Simulation summary

Within r²SCAN, monoclinic Ba<sub>2</sub>Pd<sub>2</sub>SSe<sub>3</sub> in Pm, no. 6 is found to have a V/N of 28.0 Å³/atom. cubic F<sub>6</sub>HgKLiRb in F-43m, no. 216 was studied in r²SCAN, where its V/N equals 14.8 Å³/atom. A neutral As vacancy (VAs) in hexagonal AsNTi<sub>2</sub> in P6<sub>3</sub>/mmc, no. 194 (supercell size: 32 atoms) was studied in r2SCAN+SOC, where its D(E) averaged from about 0.4 eV below to about 0.4 eV above E<sub>F</sub> equals 0.426 states/eV per atom. hexagonal intermetallic Fe<sub>7</sub>Co in P-6m2, no. 187 was studied in SevenNet-l3i5 (machine-learned potential), where its lowest Γ-point phonon frequency excluding acoustic modes (imaginary reported as negative) equals 58.83 1/cm. the tetragonal B<sub>2</sub>CNi<sub>2</sub>Sm (100) surface in I4/mmm, no. 139 (5.4 Å thick) was studied in HSE06, where its D(E) averaged from about 0.2 eV below to about 0.2 eV above E<sub>F</sub> equals 0.268 states/eV per atom, its spin polarization ratio near the Fermi energy equals 16.48 % and its highest spin magnetic moment among all atomic sites equals 5.716 μ_B. Within HISS, tetragonal CoGeLaN in P4/nmm, no. 129 is found to have a calculated band gap of 0.00 eV. the orthorhombic intermetallic TaIr (001) surface in Pmma, no. 51 (14.4 Å thick) was studied in HSE12s (remark: doubtful: it includes the strain energy of another functional's geometry), where its specific surface energy equals 2.66 J/m2. Within r²SCAN, Cd incorporated on the Cu sublattice (CdCu) in cubic copper trifluoride in Im-3, no. 204 (sublattice concentration 1/8) is found to have a D(E) averaged from about 0.4 eV below to about 0.4 eV above E<sub>F</sub> of 0.320 states/eV per atom. Within PBEsol, the (100) surface of BaMg2AgSi in I4mm (9.1 Å film) is found to have an E<sub>vac</sub> − E<sub>F</sub> of 3.16 eV. tetragonal Ca<sub>6</sub>HfS<sub>2</sub>Se<sub>6</sub> in I4/mmm, no. 139 was studied in HSE06, where its reciprocal of the direction-averaged inverse hole effective mass equals 0.535 m_0 and its mixing enthalpy with respect to Fm-3m Ca<sub>6</sub>HfS<sub>8</sub> and Fm-3m Ca<sub>6</sub>HfSe<sub>8</sub> equals 8.192 meV per atom. Within PBEsol, a (110) film of intermetallic Sr<sub>2</sub>Sn<sub>2</sub>Bi (roughly 9 angstroms thick, using the ordered phase's crystallographic axes, outermost tin atoms replaced by indium) is found to have an E<sub>vac</sub> − E<sub>F</sub> of 3.08 eV. Within WC, Pb incorporated on the Bi sublattice (PbBi) in rhombohedral thallium copper bismuth chloride (TlCu<sub>2</sub>BiCl<sub>6</sub>) in R-3, no. 148 (sublattice concentration 1/4) (remark: doubtful: it includes the strain energy of another functional's geometry) is found to have a substitution energy of 0.04 eV. Within HSE06, a (010) slab of monoclinic indium bismuth telluride (In<sub>3</sub>BiTe) in P2<sub>1</sub>/m, no. 11 (4.7 Å thick) is found to have a calculated band gap of 0.00 eV. the hexagonal intermetallic Mn<sub>3</sub>Co (0001) surface in P6<sub>3</sub>/mmc, no. 194 (7.8 Å thick) was studied in HSE06, where its D(E) averaged from about 0.2 eV below to about 0.2 eV above E<sub>F</sub> equals 0.700 states/eV per atom. Within HSE06, a neutral H interstitial in CsNaSe in P4/nmm (24-atom cell) is found to have a calculated largest gap near E<sub>F</sub> of 1.562 eV, a calculated energy gap between occupied and unoccupied states of 1.562 eV, a cell spin magnetic moment of 1 μ_B and a highest spin magnetic moment among all atomic sites of 0.200 μ_B. Within r²SCAN, the (100) surface of BaAgSn in P4/nmm (9.7 Å film) is found to have an E<sub>vac</sub> − E<sub>F</sub> of 2.95 eV. Pb substituting for Ru in RuAl2 in I4/mmm (1 in 16) was studied in HSE06, where its calculated largest gap near E<sub>F</sub> equals 0.359 eV and its calculated energy gap between occupied and unoccupied states equals 0.000 eV. In experiments on undoped RuAl2 (Fddd), the band gap is 0.3 eV (polycrystal, 95% dense, Arrhenius fit of resistivity above 500 K). Within HSE12s, the (11-20) surface of CsYbS2 in R-3m (7.9 Å film) (remark: doubtful: it includes the strain energy of another functional's geometry) is found to have a specific surface energy of 0.50 J/m2. A neutral Y vacancy (next to 2 Bi, 1 Si and 3 Te) in Y8SiBi3Te4 in R-3m (32-atom cell, from the pure elements) was studied in PBEsol, where its ΔE<sub>f</sub> equals 2.58 eV. Within TM, 4H-carborundum is found to have a calculated largest gap near E<sub>F</sub> of 2.156 eV and a calculated energy gap between occupied and unoccupied states of 2.156 eV. Experiment gives it a band gap of 3.23 eV (4H, approximate). Within vdW-DF-C09, the (10-11) surface of Ir4Rh in R-3m (9.3 Å film) is found to have an E<sub>vac</sub> − E<sub>F</sub> of 4.98 eV. Within PET-OMat-S (machine-learned potential), the (110) surface of Ti4FeRh in P4/mmm (6.4 Å film) is found to have a specific surface energy of 1.86 J/m2. A neutral Y antisite on the Pt site (YPt) in tetragonal intermetallic Y<sub>2</sub>PtAg in P4/mmm, no. 123 (supercell size: 32 atoms) was studied in r²SCAN, where its D(E) averaged from about 0.4 eV below to about 0.4 eV above E<sub>F</sub> equals 0.655 states/eV per atom. Within LDA, famatinite-type Cu<sub>3</sub>SbSe<sub>4</sub> is found to have a D(E) averaged from about 0.4 eV below to about 0.4 eV above E<sub>F</sub> of 0.404 states/eV per atom. Within PBEsol+DMFT, hexagonal hafnium nickel selenide (Hf<sub>6</sub>NiSe<sub>2</sub>) in P-62m, no. 189 is found to have a calculated band gap of 0.00 eV. tetragonal GeLa<sub>2</sub>Ni<sub>4</sub>Si<sub>3</sub> in P-4m2, no. 115 was studied in PBEsol, where its D(E) averaged from about 0.4 eV below to about 0.4 eV above E<sub>F</sub> equals 0.641 states/eV per atom. Within PBEsol, rhombohedral calcium gallium tin oxide (CaGa<sub>2</sub>SnO<sub>6</sub>) in R-3, no. 148 is found to have a static dielectric constant ε<sub>0</sub> of 10.9. A (11$\bar{2}$0) slab of F6 Na2 Th1 in P$\bar{3}$1m, #162 (d$_{slab}$ = 5.6 Å) was studied in PBEsol, where its EA equals 1.88 eV. Pb substituting for Na (next to 4 As, 5 Na and 3 Tl) in Na2TlAs in P21/m (1 in 24) was studied in SOGGA (remark: doubtful: it includes the strain energy of another functional's geometry), where its substitution energy equals 0.89 eV. Within r2SCAN+D3(BJ), the tetragonal intermetallic Nb<sub>5</sub>IrRh<sub>4</sub> (101) surface in P4/mmm, no. 123 (11.2 Å thick) is found to have an E<sub>vac</sub> − E<sub>F</sub> of 4.07 eV. A neutral Sn-on-Pd antisite in PdSnS in Pca21 (24-atom cell) was studied in MS0, where its calculated energy gap between occupied and unoccupied states equals 0.000 eV. Within HSE06, Pb incorporated on the Ge sublattice (PbGe) in orthorhombic GeIr<sub>2</sub>LaP in Cmme, no. 67 (sublattice concentration 1/6) is found to have a D(E) averaged from about 0.4 eV below to about 0.4 eV above E<sub>F</sub> of 0.374 states/eV per atom.